Computed values

We ran HSE12 on CdHg3Te4 (space group No. 38) (+3.6% shear strain between [001] and [100]) (remark: doubtful: the result may have an error that comes from the set-up or the analysis) and found that its E_strained − E_unstrained is 4.199 meV atom⁻¹ and its shear stress component is 0.950 GPa.

We ran DFT (PBEsol) on LaRhSi2 (space group R-3m) and found that its cell volume per atom is 18.8 Å³ per atom.

When niobium arsenide (NbAs) (space group No. 129) (on the lattice of HfAs) is calculated with hybrid DFT (HSE06), the calculated energy gap is 0.00 eV. Experimentally, unstrained NbAs (I41md) has a band gap of 0 eV (metallic, no gap).

When Co5Al4Ge (space group No. 123) (+1% uniaxial strain along [001], other dimensions held) is calculated with MACE-MPA-0 (machine-learned potential), the lowest zone-center optical phonon frequency (negative if imaginary) is 90.58 cm^-1.

We ran DFT (PBEsol) on TaCuRhZn (space group No. 119) and found that its cell volume per atom is 14.0 Å³ per atom.

When Ir3PtGa4 (space group No. 123) is calculated with PET-OMat-S (machine-learned potential), the cell volume per atom is 14.6 Å³ per atom.

We ran DFT-LDA on AgCuSn (space group I4mm) and found that its cell volume per atom is 16.8 Å³ per atom.

When BeCuP (space group P63mc) is calculated with MS1, the formation energy is -0.13 eV/atom.

When LuCu4Au (space group F-43m) is calculated with DFT (PBEsol), the cell volume per atom is 14.0 Å³ per atom.

When Al4PSb3 (space group No. 115) is calculated with DFT (r2SCAN), the formation energy is -0.33 eV/atom.

We ran r2SCAN+SOC on CsCl-type ruthenium aluminide (-3.6% uniaxial strain along [001], other dimensions held) and found that its density of states N(E) averaged over approximately E_F ± 0.2 eV is 0.702 states/eV per atom, its mean Fermi velocity ⟨v_F⟩ is 6.052 10⁵ m/s, its free-carrier plasma energy averaged over all directions is 8.145 eV, its free-carrier plasma energy in the ab plane is 8.090 eV, its ħω_p,c is 8.254 eV and its ⟨ρλ⟩ (orientational average) is 5.580 10⁻¹⁶ Ω m².

We ran DFT (PBEsol) on Ba2ZrSnO6 (space group No. 87) and found that its lattice parameter a is 5.869 angstrom, its cell parameter along the c axis is 8.302 angstrom, its density is 6.742 g/cm3 and its average nearest-neighbor distance is 2.239 angstrom.